First-principles data

| crystal | space group | lab value | method | ΔHf [eV atom⁻¹] |
|---|---|---|---|---|
| MnFe₂InO₈H₄ | P2₁ | - | r2SCAN | -1.52 |
| Ni₅SrSi₂P | Cmcm | - | r2SCAN | -0.65 |
| Pt₂Na₃RbC₄ | P2₁/m | - | r2SCAN | -0.13 |
| K₄AsI | I4₁/amd | - | r2SCAN | -0.87 |
| AlPtIrUSi | P4/nmm | - | r2SCAN | -1.02 |
| Bi₃SnPt₂ | Pm | - | r²SCAN+rVV10 | -0.32 |
| cubic MnCaO₃ | - | MnCaO3 (Pnma): formation enthalpy -1238 kJ/mol (powder) | r²SCAN+rVV10 | -2.65 |
| Pa2MnSi5 | Amm2 | - | r2SCAN | -0.42 |
| LiAl2SiBr11 | P1 | - | r2SCAN | -1.21 |
| CrMn₃TlO₈ | R3̄m | - | r2SCAN | -1.96 |
| Tl4PbSe3 | I4/mcm | - | PBE | -0.39 |
| PdBaCl₄ | I4/mcm | - | r²SCAN+rVV10 | -1.82 |
| Nb₃C₁₄Te₆ | P3 | - | r²SCAN+rVV10 | -0.18 |
| hexagonal diamond (C) | - | C (diamond, Fd-3m): formation enthalpy 1.895 kJ/mol (298 K) | r²SCANh | 0.12 |
| IrEuC₂ | Amm2 | - | r2SCAN | -0.23 |
| LiSr2Mn2Sb4 | P4mm | - | r2SCAN | -0.75 |